Calculations on an iron-for-germanium substitution in As₂GeTe₄ (space group No. 166) (Fe doping level: 25%) with HSE06 yield a theoretical max. energy gap near EF of 0.620 eV, a theoretical energy gap between occupied and unoccupied states of 0.620 eV, a total spin magnetic moment of the cell of 4 μB and a maximum local spin moment of 3.529 μB.
Calculations on a neutral tellurium monovacancy (next to 4 Zn) in MgS₃TeZn₃ (space group No. 156) (48 atoms/cell) with SCAN0 yield a theoretical max. energy gap near EF of 1.978 eV and a theoretical energy gap between occupied and unoccupied states of 1.978 eV.
With HSE06+D3(BJ), we obtain for an arsenic-for-selenium substitution (6-fold site) in Sb₂Se₂Te (space group No. 160) (1 out of 14) a theoretical max. energy gap near EF of 0.530 eV and a theoretical energy gap between occupied and unoccupied states of 0.000 eV.
With AM05, we obtain for Pb substituting for Ag (site 1 of 2) in Ag2ZnSiS4 (space group Pc) (1 in 8) a theoretical max. energy gap near EF of 1.984 eV and a theoretical energy gap between occupied and unoccupied states of 0.000 eV. Experimentally, undoped Ag2ZnSiS4 (Pc) has an optical gap of 3.28 eV.
With HSE06, we obtain for a beryllium-for-aluminum substitution in AlO₄W (space group No. 12) (1 out of 6) a theoretical max. energy gap near EF of 1.273 eV and a theoretical energy gap between occupied and unoccupied states of 0.000 eV.
With HSE06+D3(BJ), we obtain for a phosphorus-for-tellurium substitution (site 1 of 2) in Al₂BrITe₂ (space group No. 8) (1 out of 12) a theoretical max. energy gap near EF of 2.546 eV and a theoretical energy gap between occupied and unoccupied states of 0.000 eV.
With sX-LDA, we obtain for an iron-for-lithium substitution in antifluorite Li₂O (1 out of 32) (remark: doubtful) a theoretical max. energy gap near EF of 4.123 eV. When undoped Li2O (Fm-3m) is measured, the band gap is 8.0 eV (single crystal).
With B3PW91, we obtain for Cr substituting for V in Rb2VAs2 (space group Ibam) (1 in 6) a theoretical max. energy gap near EF of 0.797 eV, a theoretical energy gap between occupied and unoccupied states of 0.797 eV, a total spin magnetic moment of the cell of 7 μB and a maximum local spin moment of 3.055 μB.
Calculations on a neutral arsenic monovacancy (next to 2 Al and 2 In) in Al₂As₇Ga₂In₃ (space group No. 119) (28 atoms/cell) with r2SCAN yield a theoretical max. energy gap near EF of 0.276 eV and a theoretical energy gap between occupied and unoccupied states of 0.000 eV.
With BEEF-vdW, we obtain for a silver-for-germanium substitution in Bi₂GeTe₄ (space group No. 166) (1 out of 4) a theoretical max. energy gap near EF of 0.756 eV and a theoretical energy gap between occupied and unoccupied states of 0.000 eV. Experimentally, undoped Bi2GeTe4 (trigonal, R-3m) has a band gap of 0.19 eV.
Calculations on a silver-for-tin substitution in CdP₂Sn chalcopyrite (1 out of 8) with r²SCAN+rVV10 yield a theoretical max. energy gap near EF of 0.626 eV and a theoretical energy gap between occupied and unoccupied states of 0.000 eV. Experiment gives undoped CdP2Sn (I-42d) a band gap of 1.23 eV (77 K, direct, A transition, photoluminescence).
With RS-DDH, we obtain for CuGaO₄Si (space group No. 24) a theoretical max. energy gap near EF of 3.023 eV and a theoretical energy gap between occupied and unoccupied states of 3.023 eV.
With HSE06, we obtain for Sb substituting for Si (site 4 of 4) in SiO2 (space group C2) (12.5% Sb) a theoretical max. energy gap near EF of 3.261 eV, a theoretical energy gap between occupied and unoccupied states of 2.084 eV, a total spin magnetic moment of the cell of 1 μB and a maximum local spin moment of 0.382 μB. Experimentally, undoped SiO2 (quartz, P3121) has a band gap of 9.0 eV (approximate).
With vdW-DF2, we obtain for a neutral magnesium monovacancy in AuKMgSe₂ (space group No. 13) (30 atoms/cell) a theoretical max. energy gap near EF of 0.926 eV and a theoretical energy gap between occupied and unoccupied states of 0.926 eV.
Calculations on Pb₂SSe (space group No. 6) with HSE06 yield a theoretical max. energy gap near EF of 0.766 eV and a theoretical energy gap between occupied and unoccupied states of 0.766 eV. Measurements on PbS0.5Se0.5 (alloy, Fm-3m) find a band gap of 0.33 eV (300 K).
Calculations on a neutral oxygen monovacancy (site 4 of 12) in Al₅CdGa₅O₁₆ (space group No. 8) (27 atoms/cell) with HISS yield a theoretical max. energy gap near EF of 3.033 eV and a theoretical energy gap between occupied and unoccupied states of 3.033 eV.
With B3PW91, we obtain for a hafnium-for-vanadium substitution in zircon O₄ScV (1 out of 8) a theoretical max. energy gap near EF of 3.583 eV, a theoretical energy gap between occupied and unoccupied states of 0.806 eV, a total spin magnetic moment of the cell of 1 μB and a maximum local spin moment of 0.168 μB. Experimentally, undoped O4ScV (I41/amd) has an optical gap of 3.49 eV (77 K, lowest band of the luminescence excitation spectrum).
Calculations on Al₆Ge₅ (space group No. 167) with HSE06 yield a theoretical max. energy gap near EF of 0.966 eV and a theoretical energy gap between occupied and unoccupied states of 0.966 eV.
With HSE06, we obtain for Br substituting for Se in CdInGaSe2Te2 (space group C2) (1 in 10) a theoretical max. energy gap near EF of 1.597 eV and a theoretical energy gap between occupied and unoccupied states of 0.000 eV.
Calculations on CsF₃Sn (space group No. 62) with PBEsol yield a theoretical max. energy gap near EF of 3.580 eV and a theoretical energy gap between occupied and unoccupied states of 3.580 eV.
With PBE0, we obtain for a neutral iodine monovacancy in AsI₆MnTl (space group No. 149) (27 atoms/cell) a theoretical max. energy gap near EF of 2.284 eV, a theoretical energy gap between occupied and unoccupied states of 2.284 eV, a total spin magnetic moment of the cell of 16 μB and a maximum local spin moment of 4.542 μB.
Calculations on CaBi2TiO6 (space group R3) with LDA yield a theoretical max. energy gap near EF of 2.961 eV and a theoretical energy gap between occupied and unoccupied states of 2.961 eV.
With HSE06, we obtain for GeHfN₂O (space group No. 8) a theoretical max. energy gap near EF of 3.565 eV and a theoretical energy gap between occupied and unoccupied states of 3.565 eV.
With DD-PBE0, we obtain for pyrite-type GeN₂ a theoretical max. energy gap near EF of 3.745 eV and a theoretical energy gap between occupied and unoccupied states of 3.745 eV.
Calculations on Cd₅Te₆Zn (space group No. 6) with r²SCAN+D3(BJ)+SOC yield a theoretical max. energy gap near EF of 0.927 eV and a theoretical energy gap between occupied and unoccupied states of 0.927 eV.
With LDA, we obtain for stannite Ag₂S₄SnZn a theoretical max. energy gap near EF of 0.244 eV and a theoretical energy gap between occupied and unoccupied states of 0.244 eV.
Calculations on a neutral phosphorus monovacancy (site 1 of 3) in CuGe₂P₃ (space group No. 9) (36 atoms/cell) with HSE06 yield a theoretical max. energy gap near EF of 0.234 eV and a theoretical energy gap between occupied and unoccupied states of 0.000 eV. When undoped CuGe2P3 (phase not stated) is measured, the band gap is 0.9 eV (298 K).
With mBEEF, we obtain for neutral lithium at an interstitial site in Se₅Te₂Zn₇ (space group No. 160) (42 atoms/cell) a theoretical max. energy gap near EF of 0.881 eV and a theoretical energy gap between occupied and unoccupied states of 0.000 eV.
With HSE06, we obtain for a neutral oxygen self-interstitial in Cu₂NiO₄Sn (space group No. 10) (32 atoms/cell) a theoretical max. energy gap near EF of 0.747 eV, a theoretical energy gap between occupied and unoccupied states of 0.747 eV, a total spin magnetic moment of the cell of 10 μB and a maximum local spin moment of 1.734 μB.
Calculations on Bi₄BrO₁₇Si₆ (space group No. 6) with HSE06 yield a theoretical max. energy gap near EF of 4.180 eV and a theoretical energy gap between occupied and unoccupied states of 0.000 eV.
With RS-DDH, we obtain for a neutral sulfur monovacancy (site 2 of 2) in HgS₄Te₂Zn₅ (space group No. 146) (24 atoms/cell) a theoretical max. energy gap near EF of 1.773 eV and a theoretical energy gap between occupied and unoccupied states of 1.773 eV.
Calculations on As substituting for Mg (4-fold site) in Mg3BN3 (space group P63/mmc) (1 in 18) with vdW-DF2 (remark: doubtful: the moment doesn't fit the electron count, so bands are partly filled on this k-mesh) yield a theoretical max. energy gap near EF of 1.165 eV and a theoretical energy gap between occupied and unoccupied states of 0.000 eV.